First-principles data

According to r2SCAN meta-GGA, orthorhombic calcium aluminum fluoride Ca₂AlF₇ in Pnma, No. 62 has a volume of 13 Å³/atom. Measurements on Ca2AlF7 (Pnma) find a volume of 12.84 Å³/atom (diffraction).
According to r2SCAN meta-GGA, the neutral point defect V_Mg in pyrite-type MgTe₂ in Pa3̄, No. 205 has a change of the net moment by a vacancy of 0.00 μB.
According to BEEF-vdW, on RPBE's structures, the (10-11) surface of Zr2Mn3Ni in R-3m has an adsorption energy of H by BEEF-vdW of -0.65 eV, an adsorption energy of CH3 by BEEF-vdW of 0.25 eV and an adsorption energy of H less that of CH3 by BEEF-vdW of -0.90 eV.
At the DD-r²SCANH with spin-orbit coupling level, CuAu-ordered GaAs₀.₅P₀.₅ shows a calculated band gap of 1.9 eV. When GaAs0.5P0.5 (alloy, F-43m) is measured, the band gap is 2.0 eV (300 K).